First-principles data

Compound  Symmetry  System  Method  Remark  Bulk modulus [GPa]  observed
iron distannide  P4/mmm  -  MACE-MPA-0 (machine-learned potential)  -  52  -
Zr3Ti3In2C2  Pmmm  -  SevenNet-l3i5 (machine-learned potential)  -  139  -
VMoC  P3m1  -  SevenNet-l3i5 (machine-learned potential)  -  203  -
B2 PdCu  Pm-3m  -  AM05  -  182  -
CuZn4  C2/m  -  MACE-MPA-0 (machine-learned potential)  -  80  -
boron monophosphide  R-3m  -  r2SCAN+D3(BJ)+SOC  -  171  BP (zinc blende, F-43m): bulk modulus = 173 GPa (elastic measurements)
LaB6  Pm-3m  on the lattice of YB6  SevenNet-l3i5 (machine-learned potential)  -  204  unstrained LaB6 (CaB6 type, Pm-3m): bulk modulus = 173 GPa
PbGe2Se3  P-3m1  -  PET-MAD-S 1.6 (machine-learned potential)  -  55  -
La2RuAlO6  Fm-3m  -  MACE-MPA-0 (machine-learned potential)  -  192  -
GaInAsBi  P3m1  -  DFT (LDA)  -  53  -
copper  -  -  DFT (LDA)  doubtful  198  bulk modulus = 140 GPa (cold-drawn)
WTi3O8  P2/m  -  PET-MAD-S 1.6 (machine-learned potential)  -  223  -
Sn5Si9  R3m  -  MACE-MPA-0 (machine-learned potential)  -  72  -
T2-W5B2Si  -  -  SevenNet-l3i5 (machine-learned potential)  -  333  -
CoAg  P-6m2  -  MACE-MPA-0 (machine-learned potential)  -  135  -
HgZn3S2Se2  P3m1  -  Stillinger-Weber (force field)  -  73  -
YRu3GaBi  P-6m2  -  SevenNet-l3i5 (machine-learned potential)  -  138  -
In3AlGa2As6  P31m  -  PET-OMat-S (machine-learned potential)  -  51  -
Li2TaVO6  R-3  -  DFT (PBE)  -  149  -
In2Al3P2As3  Imm2  -  PET-MAD-S 1.6 (machine-learned potential)  -  67  -
Li2AgAs  Cmcm  -  DFT (PBE)  -  37  -
VSnS4  P3m1  -  PET-OMat-S+D3(BJ) (machine-learned potential)  -  36  -
Sn3As4  P-43m  -  DFT (PBEsol)  -  43  -
In5N3As2  I-4m2  -  DFT (PBEsol)  -  86  -